Within DFT-LDA, Sn (Pm-3m) is found to have a V/N of 27.5 A^3/atom. Experimentally, Sn (I41/amd) has a volume of 27.06 Å³/atom (298 K, diffraction).
NiAs-type chromium antimonide (P6_3/mmc, #194) ((10-10) in-plane biaxial strain of +3.6%) was studied in DFT (PBEsol), where its net magnetic moment μ equals 1.38 μ_B/atom.
hexagonal cesium rubidium magnesium iodide CsRbMg2I6 (P-6m2, #187) was studied in PET-MAD-S 1.6+D3(BJ) (machine-learned potential), where its shear modulus (VRH average) equals 8.32 GPa, its E_Hill equals 21.43 GPa, its single-crystal elastic constant C11 equals 34.18 GPa, its single-crystal elastic constant C12 equals 11.28 GPa, its single-crystal elastic constant C13 equals 5.69 GPa and its single-crystal elastic constant C33 equals 37.58 GPa.
cubic magnesium lead fluoride Mg3PbF8 (Pm-3m, #221) was studied in BLYP, where its E_form equals -3.13 eV/atom.
Within DFT (PBEsol), orthorhombic GeHf2O8Zr (Pmm2, #25) is found to have a V/N of 10.7 A^3/atom.
Within DFT (PBEsol), Sr2HfPbO6 (Pmm2) (remark: doubtful) is found to have a directionally averaged hole effective mass (harmonic mean) of 1.305 m_e.
monoclinic Ag4PdNiSn2 intermetallic (Pm, #6) ((001) in-plane biaxial strain of +1%) was studied in SevenNet-0 (machine-learned potential), where its strain energy equals 0.498 meV/atom and its mean biaxial stress (tension positive) equals 0.457 GPa.
Within DFT (PBEsol), tetragonal mercury zinc tin sulfide HgZnSnS4 (I-4, #82) is found to have an E_form of -0.42 eV/atom.